Simulation summary

Calculations on ClTl (Cmcm, no. 63) (ε_biax = -0.5% in the (100) plane) with PET-OMat-S (machine-learned potential) yield a volume of 33.2 Å³/atom. In experiments on unstrained ClTl (Pm-3m), the volume is 29.68 Å³/atom (diffraction).

With rev-vdW-DF2, we obtain for Ge2InSbTe5 (P-3m1, no. 164) a volume of 29.9 Å³/atom.

Calculations on Ga4SiO8 (C2/m) with GFN1-xTB (tight binding) (remark: doubtful: it relaxed to a cell whose proportions differ from the given one's by over 8%) yield a volume of 11.9 Å³/atom.

With DFT (r2SCAN), we obtain for MgO6Pb2Te (Fm-3m, no. 225) (ε_biax = -0.75% in the (001) plane) a volume of 12.6 Å³/atom. In experiments on unstrained MgO6Pb2Te (Fm-3m), the volume is 12.79 Å³/atom (diffraction).

Calculations on SnGe (P63/mmc) (at 6 GPa) with DFT-PBE yield a volume of 22.5 Å³/atom.

Calculations on AsGa4P3 (R3m, no. 160) with SevenNet-0 (machine-learned potential) yield a volume of 21.5 Å³/atom.

Calculations on O6SnSr2Zr (P4/mbm, no. 127) with MACE-MPA-0 (machine-learned potential) yield a volume of 14.0 Å³/atom.

Calculations on BC8 C with revPBE yield a volume of 5.7 Å³/atom. In experiments on C (Fd-3m), the volume is 5.67 Å³/atom (diffraction).

Calculations on Ti2InC (P63/mmc) (at 12 GPa) with DFT (r2SCAN) yield a volume of 13.9 Å³/atom.

Calculations on Cu2Ni (Fm-3m, no. 225) with DFT (r2SCAN) yield a volume of 13.3 Å³/atom.

Calculations on rock-salt AlP with PBEsol+D3 yield a volume of 15.8 Å³/atom.

Calculations on B2 AuMg with PET-MAD-S 1.6 (machine-learned potential) yield a volume of 17.6 Å³/atom. In the lab, it shows a volume of 17.31 Å³/atom (diffraction).

With WC, we obtain for rock-salt InN a volume of 12.6 Å³/atom. Experimentally, InN (P63mc) has a volume of 15.39 Å³/atom (diffraction).

Calculations on Mo2S7SeW2 (Pm, no. 6) (uniaxially strained by -1% along [010]) with PET-OMAD-S+D3(BJ) (machine-learned potential) yield a volume of 16.6 Å³/atom.

With DFT-PBEsol, we obtain for AlCuRu (F-43m, no. 216) a volume of 14.7 Å³/atom.

Calculations on Ba2CuHgO4 (P4/mmm, no. 123) (uniaxially strained by +1.5% along [100]) with PBE+D3 yield a volume of 19.1 Å³/atom.

Calculations on AuCuSn2 (P-31m, no. 162) (uniaxially strained by -1.2% along [1-100]) with DFT-PBEsol yield a volume of 20.4 Å³/atom.

With GFN1-xTB (tight binding), we obtain for AlB5N6 (P-62m, no. 189) a volume of 10.2 Å³/atom.

Calculations on AlCNbTi (P-6m2, no. 187) with PET-MAD-S 1.6 (machine-learned potential) yield a volume of 14.1 Å³/atom.

With PET-OMat-S (machine-learned potential), we obtain for Cd3Sb2 (Pn-3m) a volume of 32.3 Å³/atom.

With PET-OMAD-S (machine-learned potential), we obtain for NNbO (I41md, no. 109) a volume of 13.0 Å³/atom. When NNbO (P21/c) is measured, the volume is 10.65 Å³/atom (diffraction).

With PBE+D3(BJ), we obtain for Hf3S6Se2Zr (Pm, no. 6) (ε_biax = +3% in the (001) plane) a volume of 23.4 Å³/atom.

With DFT-PBEsol, we obtain for CaCu5-type Cu5Sr a volume of 15.3 Å³/atom. As measured, it has a volume of 16.21 Å³/atom (diffraction).

With PET-OMAD-S+D3(BJ) (machine-learned potential), we obtain for Al2As3Ga (Imm2, no. 44) a volume of 22.2 Å³/atom.